DFT results

1. TlBiMo2O8 (Pccm): G0W0 with spin-orbit coupling theoretical energy band gap 3.72 eV
2. Ag3GaI4 (Pm-3m): HSE theoretical energy band gap 0.00 eV
3. Ba2CaBr6 (P-62m): HSE theoretical energy band gap 4.47 eV
4. Sr2PdTiO6 (C2/m): HSE theoretical energy band gap 2.34 eV
5. BiSI (P4/mmm): HSE theoretical energy band gap 0.48 eV; vs experiment: BiSI (Pnma): band gap = 1.63 eV (band-edge photoluminescence peak at room temperature)
6. MoGa4 (Im-3m): r²SCAN theoretical energy band gap 0.00 eV
7. ScOAt (Pmmn): HSE theoretical energy band gap 2.37 eV
8. Cs2AgSnCl5 (Ima2): DD-r2SCANH with spin-orbit coupling theoretical energy band gap 4.64 eV
9. Li2AuGe (F-43m): r²SCAN theoretical energy band gap 0.00 eV
10. γ-indium monoselenide: DD-r2SCANH with spin-orbit coupling theoretical energy band gap 1.43 eV; vs experiment: band gap = 1.25 eV (γ, single crystal, 298 K, PL peak energy, exfoliated multilayer flake about 20 nm thick, photoluminescence)
11. Ca3GaN (Pm-3m): r²SCAN theoretical energy band gap 0.00 eV
12. LiSiAsSe (P3m1): r²SCAN theoretical energy band gap 1.03 eV
13. NaZn3GaO5 (P1): HSE theoretical energy band gap 3.13 eV
14. Pb2OF2 (C2/c): r2SCAN+rVV10 theoretical energy band gap 2.95 eV
15. KCo2As2 (I4/mmm): GGA-PBEsol theoretical energy band gap 0.00 eV; vs experiment: band gap = 0 eV (a metal, no gap)
16. Sr3Ta2O8 (Pm): r²SCAN theoretical energy band gap 3.93 eV
17. AgCa2YS4 (P2/m): HSE theoretical energy band gap 1.96 eV
18. NaPb2SbS4 (Cm): HSE theoretical energy band gap 1.56 eV
19. PbThSe (Cmcm): r²SCAN theoretical energy band gap 0.00 eV
20. LiSrWN3 (Pna21): r²SCAN theoretical energy band gap 3.15 eV
21. CdI2-type magnesium iodide (P-3m1): HSE theoretical energy band gap 4.42 eV
22. LaZnSbO (P4/nmm): r²SCAN theoretical energy band gap 0.21 eV
23. RbTaO3 (rubidium tantalate) (Pm-3m): HSE theoretical energy band gap 3.47 eV
24. SbOBr (antimony oxybromide) (Pnma): r2SCAN+D4 theoretical energy band gap 2.97 eV